Calculated properties

formula; symmetry; system; functional; remark; result; expt.
monoclinic Sr2SnGaSi; Pm; -; BEEF-vdW; -; density of states within about 0.2 eV of the Fermi energy 0.498 states/eV per atom; -
orthorhombic IrNiSi2; Pmc21; -; PBEsol; without LO-TO splitting; top zone-centre optical mode 437 cm^-1; -
cubic LiTiIrSn; F-43m; -; PET-OMAD-S (machine-learned potential); -; softest optical mode frequency at q = 0 (negative if unstable) 162.3 cm^-1; -
tetragonal TaPt3Zn2; P4/mmm; -; r²SCAN+D3(BJ)-ATM; -; density of states within about 0.2 eV of the Fermi energy 0.341 states/eV per atom; -
monoclinic BiPS2I2; Pm; -; AFQMC; -; cohesive energy per atom 2.707 eV atom⁻¹; -
Sc2ZnSnO6; R3; +1% uniaxial strain along [0001]; r2SCAN; -; strain averaged over the two transverse directions -0.237 %; -
Mn3Si; Fm-3m; -3.6% uniaxial strain along [001]; MN15-L; -; "density of states within about 0.2 eV of the Fermi energy 0.802 states/eV per atom; average Fermi velocity 3.144 10⁵ m/s; spin polarisation of the electronic states near the Fermi level -27.71 %; maximum site-projected spin moment 2.951 μB"; unstrained Mn3Si (Fm-3m): ordered moment 0.19 μB (single crystal, for Mn, single-crystal neutron diffraction)
tetragonal NbAs; I41md; +2% isotropic strain within the (110) plane; HSE06; -; calculated Eg 0.00 eV; unstrained NbAs (I41md): band gap 0 eV (metallic, no gap)
tetragonal K2NaOBr; P4/mmm; -; LDA; -; volume 23.1 Å³/atom; -
VMoGe4; C2/m; -; PBEsol; -; "aggregate shear-wave velocity VS 3.932 km/s; Debye temperature from elastic constants 528.6 K"; -
rhombohedral InGaZnO4; R3m; [11-20] axis strained uniaxially by -3%; PBEsol; doubtful; "average electronic part of the relative permittivity 4.607; isotropically averaged refractive index n(λ → ∞) 2.146"; unstrained InGaZnO4 (phase not stated): electronic permittivity 3.6
monoclinic In3AsS3; Cm; -; HSE06; -; formation energy -0.55 eV atom⁻¹; -
NbIrGa; P-62m; -; HSE06; -; calculated Eg 0.00 eV; -
tetragonal LaScPd2; P4/mmm; -; MACE-MPA-0 (machine-learned potential); -; "elastic constant C44 22.07 GPa; Poisson's ratio (Voigt–Reuss–Hill average) 0.344; longitudinal wave velocity of the polycrystalline aggregate 3.671 km/s; aggregate shear-wave velocity VS 1.792 km/s; Debye temperature from elastic constants 216.6 K"; -
tetragonal YMn2GeSi; I4mm; -; PBEsol; -; total magnetic moment per atom 0.71 μB per atom; -
Y2HfP3; I4/mmm; -; HISS+SOC; -; volume 20.7 Å³/atom; -
tetragonal YSbV2O8; I-4m2; -; r²SCAN+D3(BJ)-ATM; without LO-TO splitting; top zone-centre optical mode 902 cm^-1; -
orthorhombic Zn6SeSTe4; I222; -; HSE06; -; volume 23.8 Å³/atom; -
SrPbHf2O6; Imm2; -; MACE-MPA-0 (machine-learned potential); -; "Hill shear modulus 81.67 GPa; Young's modulus (Voigt–Reuss–Hill average) 209.5 GPa; Poisson's ratio (Voigt–Reuss–Hill average) 0.283; longitudinal wave velocity of the polycrystalline aggregate 5.534 km/s; aggregate shear-wave velocity VS 3.046 km/s; Debye temperature from elastic constants 418.3 K"; -
TiTaNb2; F-43m; on the lattice of TiTaW2; vdW-DF3-opt2; -; "density of states within about 0.2 eV of the Fermi energy 1.663 states/eV per atom; average Fermi velocity 4.414 10⁵ m/s"; -
cubic HfZrMoAu; F-43m; -; PBEsol+DMFT; -; "largest long-lived d-shell local moment in the paramagnetic state 0.000 μB; maximum instantaneous local moment of a d shell 1.672 μB; mass enhancement m*/m 1.028"; -
tetragonal Zn4SSeTe2; I-42m; -; AM05; -; formation energy -0.52 eV atom⁻¹; -
Ta2MoPd; Fm-3m; -; LDA; without LO-TO splitting; top zone-centre optical mode 215 cm^-1; -
rhombohedral Ta2Ni3Ir; R-3m; -; SevenNet-l3i5 (machine-learned potential); -; formation energy -0.34 eV atom⁻¹; -
HgMgSe2; Pmc21; +1.2% biaxial strain in the (001) plane; r2SCAN; -; volume 28.2 Å³/atom; -
trigonal Rh2In3; P-3m1; -2.4% [0001] uniaxial strain, lateral dimensions fixed; PET-OMat-S (machine-learned potential); -; "energy relative to the unstrained structure 7.492 meV per atom; uniaxial tensile stress (negative in compression) -5.398 GPa"; -
NaLiO; F-43m; -; HISS; -; volume 11.1 Å³/atom; -
rhombohedral ordered Hf0.75Ti0.25S2; R-3m; -; r2SCAN; -; volume 22.2 Å³/atom; -
rhombohedral Rb4BeAs2; R-3m; same cell size and shape as Cs4BeAs2; DD-PBE0+SOC; -; calculated Eg 1.59 eV; -
tetragonal Zn4Cu2Ga; I4/mmm; -; HSEsol; -; density of states within about 0.2 eV of the Fermi energy 0.206 states/eV per atom; -
rhombohedral MgLa2GeO6; R-3; at a pressure of 5 GPa; PET-OMAD-S (machine-learned potential); -; volume 11.5 Å³/atom; -
Pt3TeS2Se3; Cm; -; r²SCAN+D3(BJ); -; density of states within about 0.2 eV of the Fermi energy 0.101 states/eV per atom; -